First-principles data

When tetragonal Au7 Co1 (I4/mmm, #139) is calculated with HSE06, the magnetic moment per atom is 0.00 μB/atom.

When YAgCuPb (F-43m) is calculated with PET-OMat-S (machine-learned potential), the lowest optical phonon frequency at Γ (imaginary shown as negative) is 90.18 1/cm.

When hexagonal Na1 Pb1 Sb1 (P63mc, #186) is calculated with PET-OMAD-S (machine-learned potential), the formation energy per atom is -0.19 eV atom⁻¹.

We ran PBEsol on trigonal Hg2 Se1 Te1 (P3m1, #156) and found that its mean atomic volume is 31.8 Å^3/atom.

We ran HSE06+D3(BJ) on C4H16Cl6N2Pt (Immm) (-2.4% uniaxial strain along [100]) (remark: doubtful) and found that its me* is 1.40 m_0.

We ran PBEsol on orthorhombic Al3 Cu1 Ir4 (Pmmm, #47) (under 1.5 GPa pressure) and found that its DOS within ~0.2 eV of EF is 0.384 states/eV per atom.

When tetragonal Ni4 Pt1 (I4/mmm, #139) (non-spin-polarized) is calculated with v2-sregTM, the theoretical electronic band gap is 0.00 eV.

We ran LDA on rhombohedral Nb1 Ni1 Ru1 Si3 (R3m, #160) and found that its DOS within ~0.2 eV of EF is 0.444 states/eV per atom.

When CI3F (Pnma) is calculated with PET-MAD-S 1.6+D3(BJ) (machine-learned potential), the Hill-averaged shear modulus GH is 4.32 GPa, the isotropic Young's modulus in the Voigt–Reuss–Hill (VRH) scheme is 11.28 GPa and the Poisson's ratio (Voigt–Reuss–Hill average) is 0.307.

We ran r²SCAN+D3(BJ) on monoclinic C18H12N2Te2 (C2, #5) and found that its formation energy per atom is 0.09 eV atom⁻¹.

When Ca2Al2Te5 (P-3m1) (+0.8% biaxial strain in the (0001) plane) is calculated with HSE06+D3, the a is 4.363 Å, the c-axis length is 18.19 Å, the density ρ is 4.275 g/cc, the mean NN distance is 2.757 Å, the minimum distance from Te to its nearest neighbors is 2.503 Å and the longest Te–neighbour distance in the first coordination sphere is 3.145 Å.

We ran PBEsol on tetragonal Hf2 K1 La1 O6 (P4/mmm, #123) (in the KLaTi2O6 lattice) and found that its Hill-averaged shear modulus GH is 108.0 GPa, its isotropic Young's modulus in the Voigt–Reuss–Hill (VRH) scheme is 290.9 GPa, its C11 is 545.9 GPa, its C12 is 156.3 GPa and its C13 is 198.8 GPa.

We ran r²SCAN on Al4Ni3Ag (P-4m2) (-0.8% uniaxial strain along [001]) and found that its avg. transverse strain εT is 0.238 %.

We ran PET-OMat-S (machine-learned potential) on tetragonal Co4 Mo3 Ni5 (P4/mmm, #123) (-0.75% [110] uniaxial strain) and found that its mean atomic volume is 11.7 Å^3/atom.

When SbAlI6 (C2/m) is calculated with PBEsol+D3, the theoretical electronic band gap is 2.18 eV.

When tetragonal Ba1 Cl4 Pb1 (P4/mmm, #123) is calculated with r²SCAN, the C13 is 23.47 GPa, the C33 is 65.84 GPa, the C44 is 7.73 GPa, the Poisson's ratio (Voigt–Reuss–Hill average) is 0.352, the isotropic aggregate VP is 3.491 km/s and the shear sound speed (polycrystalline) is 1.668 km/s.

We ran r²SCAN on rhombohedral C3 Cr1 Nb3 (R3m, #160) and found that its DOS within ~0.2 eV of EF is 0.274 states/eV per atom.

When Nb2Mo5 (C2/m) is calculated with MACE-MPA-0 (machine-learned potential), the lowest optical phonon frequency at Γ (imaginary shown as negative) is 128.5 1/cm.

We ran HLE17 on rock-salt CaO (Fm-3m) and found that its me* is 0.67 m_0. In the lab, CaO (phase not stated) shows an electron mass of 0.5 m_e (700 K, Hall mobility).

When CO2 (Cmce) (at 1 GPa) is calculated with optB86b-vdW, the mean atomic volume is 13.0 Å^3/atom. When CO2 (Pa-3) at ambient pressure is measured, the volume is 14.82 Å³/atom (150 K, diffraction).

We ran r²SCAN on tetragonal Ge1 Si4 (I-4m2, #119) and found that its theoretical electronic band gap is 0.71 eV. In the lab, Si0.8Ge0.2 (alloy, amorphous) shows an optical gap of 1.62 eV (film, hydrogenated (a-Si1-xGex:H), glow discharge).

We ran MS2 on hexagonal Mg1 N2 V1 (P63/mmc, #194) and found that its magnetic moment per atom is 0.23 μB/atom.

We ran PBEsol on tetragonal As1 P3 Sb4 Y8 (I4/mmm, #139) and found that its formation energy per atom is -1.34 eV atom⁻¹.

We ran LDA on La4Tl2O (I4/mmm) and found that its mean atomic volume is 27.8 Å^3/atom.